Calculated properties

Compound	Space group	Case	Method	Remark	Result	lab value
cubic WRuSi	F4̄3m	-	RPBE	doubtful	DOS near EF (about ±0.2 eV) 0.074 states/eV per atom	-
rhombohedral RbO₃Br	R3m	-	r2SCAN	-	cell volume per atom 18 A^3/atom	-
zinc-blende AlP	-	+1.5% biaxial strain in the (001) plane	TPSS	-	cell volume per atom 21 A^3/atom	-
cubic Ag	Fm3̄m	-	PBEsol	-	DOS near EF (about ±0.2 eV) 0.263 states/eV per atom; average band velocity magnitude at EF 14.19 10⁵ m/s; Hill-averaged shear modulus GH 35.18 GPa; Hill Young's modulus EH 96.09 GPa; c11 144.1 GPa; c12 106.6 GPa	shear modulus 30 GPa (bulk), Young's modulus 76 GPa (fcc), C11 124 GPa (fcc, 298 K), C12 89.7 GPa (single crystal, 293 K, isothermal)
tetragonal ordered In₀.₇₅Al₀.₂₅P	P4̄m2	-	HSE06@PBE	-	calculated minimum vertical band gap 1.887 eV	In0.75Al0.25P (alloy, P63mc): band gap 2.05 eV (nanostructure, 300 K, cathodoluminescence)
L12 AuCu₃	Pm3̄m	-	PBEsol	-	bulk modulus 170 GPa	bulk modulus 152 GPa
trigonal Zr₂HfN₃	P3̄m1	-	MACE-MPA-0 (machine-learned potential)	-	bulk modulus 259 GPa	-
tetragonal HfNbC₂	P4/mmm	-	r2SCAN	-	cell volume per atom 12 A^3/atom	-
L12 Ag₃Mg	Pm3̄m	-	r2SCAN	-	calculated electronic band gap 0.0 eV	-
cubic RhTa₃	Pm3̄m	-	optB88-vdW	-	DOS near EF (about ±0.2 eV) 1.182 states/eV per atom; average band velocity magnitude at EF 3.700 10⁵ m/s	-
tetragonal In₂BAs₂Sb	I4̄m2	-	revPBE+D3(BJ)	-	DOS near EF (about ±0.2 eV) 0.200 states/eV per atom	-
trigonal GaAl₂P₃	P3m1	-	PET-OMAD-S (machine-learned potential)	without LO-TO splitting	highest optical phonon frequency at Γ 433 1/cm	-